Computed values

At the B3PW91 level, TlPSSe2 (space group Immm) shows a calculated electronic band gap of 2.6 eV.
According to DFT (PBEsol), Al2BP2As (space group I-4m2) (ε_[100] = -1%, uniaxial) has a lowest q = 0 optical phonon frequency ν_opt (minus sign if imaginary) of 90.47 cm^-1, an average κ_L at 300 K of 25.79 W m⁻¹ K⁻¹, a lattice thermal conductivity κ_⊥ (normal to c) at 300 K of 30.72 W m⁻¹ K⁻¹ and an average κ_L at 300 K (isotopically pure) of 25.94 W m⁻¹ K⁻¹.
According to HSE12s, Y2Cu3Si (space group R-3m) has a volume per atom of 17 Å³/atom.
According to SOGGA, argyrodite Li6PO5Cl (remark: without LO-TO splitting) has a highest phonon wavenumber at q = 0 (without LO–TO splitting) of 1016 cm^-1.
At the r2SCAN meta-GGA level, IrPd3Cu4 (space group P4/mmm) shows a volume per atom of 13 Å³/atom.
According to PET-MAD-S 1.6 (machine-learned potential), Ag5BrI4 (space group I4/mmm) has an enthalpy of formation of -0.4 eV atom⁻¹.
At the EAM (force field) level, Mg2ZrCu (space group P4/mmm) shows a G_VRH of 31.59 GPa, an E_Hill of 85.55 GPa, a c11 of 157.9 GPa, a c12 of 65.29 GPa, a c13 of 87.69 GPa and a c33 of 99.29 GPa.
At the DFT (PBEsol) level, rock-salt gallium nitride (space group Fm-3m) (remark: without LO-TO splitting) shows a highest phonon wavenumber at q = 0 (without LO–TO splitting) of 242 cm^-1. As measured, GaN (F-43m) has a highest zone-centre phonon of 552 cm⁻¹.
At the r2SCAN meta-GGA level, Cu2HgGeS2Te2 (space group C2) ((010) biaxial strain, ε = +2%) shows a lowest q = 0 optical phonon frequency ν_opt (minus sign if imaginary) of 39.41 cm^-1.
At the r²SCAN+SOC level, Sr4ZnIn (space group P4/mmm) (ε_[001] = +1.2%, uniaxial) shows a calculated electronic band gap of 0.0 eV.
At the DFT (PBEsol) level, ZrAuAl2 (space group P4/mmm) shows an incompressibility of 129 GPa.
At the HSE06 hybrid DFT level, NaLiSrSiO4 (space group I-4) ((001) biaxial strain, ε = -1%) shows a calculated lowest direct bandgap of 6.823 eV.
At the HSE06 hybrid DFT level, YCrF6 (space group R-3) ((0001) biaxial strain, ε = -1.5%) shows a calculated electronic band gap of 5.8 eV.
According to PET-OMat-S (machine-learned potential), AlN (space group F-43m) has an average κ_L at 300 K of 268.8 W m⁻¹ K⁻¹ and an average κ_L at 300 K (isotopically pure) of 269.2 W m⁻¹ K⁻¹. In the lab, AlN (wurtzite, P63mc) shows a thermal conductivity of 2.85 W/(cm K) (300 K, highest measured value).
According to HSE06 hybrid DFT, MgCd2SSe2 (space group Cmc21) has a calculated electronic band gap of 2.4 eV.
According to r2SCAN meta-GGA, GeTe2 (space group Pbcn) (+6.75% shear strain between [100] and [001]) has an elastic strain energy of 10.80 meV/atom and a shear component of the stress tensor of 1.662 GPa.